Calculated properties

Experimentally, MgTe (phase not stated) has a band gap of 3.49 eV. According to HSE06, B8 MgTe has a calculated energy gap of 1.46 eV.
At the HSE06 level, orthorhombic Ca₂GeSe₄ [Ama2] (in the Sr₂GeSe₄ lattice) shows a calculated energy gap of 2.66 eV.
According to HSE06, Mg5S4Se [R3m] has a calculated energy gap of 3.73 eV.
At the HSE06 level, monoclinic BaZrAs₂O₈ [C2/m] shows a calculated energy gap of 5.81 eV.
According to HSE06, trigonal CaInCrF₆ [P312] has a calculated energy gap of 4.58 eV.
According to PBEsol, orthorhombic Zr₂Ru₃IrSi₃ [Amm2] has a calculated energy gap of 0.00 eV.
When unstrained AuIn2 (Fm-3m) is measured, the band gap is 0 eV (a metal, no gap). At the r2SCAN level, cubic AuIn₂ [Fm3̄m] (ε_[110] = +1.5%, uniaxial) shows a calculated energy gap of 0.00 eV.
Measurements on unstrained Al2O3 (R-3c) find a band gap of 8.8 eV. According to HSE06, Al2O3 [R3m] (+1.2% biaxial strain in the (10-10) plane) has a calculated energy gap of 5.96 eV.
According to HSE06, In8SnPb [C2/m] (-2.4% biaxial strain in the (010) plane, other dimensions held) has a calculated energy gap of 0.00 eV.
According to M06-SX, Cd2HgZnSe3S [Pmm2] (-2.4% biaxial strain in the (001) plane) has a calculated energy gap of 1.22 eV.
According to WC, rhombohedral CrRu₂Pb [R3̄m] (in the CrRu₂Sn lattice) has a calculated energy gap of 0.00 eV.
At the WC level, CsBrF2 [Pnnm] (+1.5% biaxial strain in the (010) plane) shows a calculated energy gap of 3.44 eV.
At the HSE06 level, tetragonal MoRuAu [I4mm] shows a calculated energy gap of 0.00 eV.
At the HSE06+D3(BJ) level, monoclinic OsHBr₆ [C2/m] (at a pressure of 4 GPa) shows a calculated energy gap of 1.01 eV.
At the HSE06 level, rhombohedral Fe₇Pd [R3̄m] shows a calculated energy gap of 0.00 eV.
According to MN15, rhombohedral MgGa₂HfO₆ [R3] has a calculated energy gap of 7.61 eV.